Au2Th in No. 191, at 3 GPa
functional: AM05
mean atomic volume: 21.3 Å^3/atom
observed: Au2Th (P6/mmm) at ambient pressure: volume 22.25 Å³/atom (diffraction)

GaBNP in No. 160
functional: PBE+D3
mean atomic volume: 12.1 Å^3/atom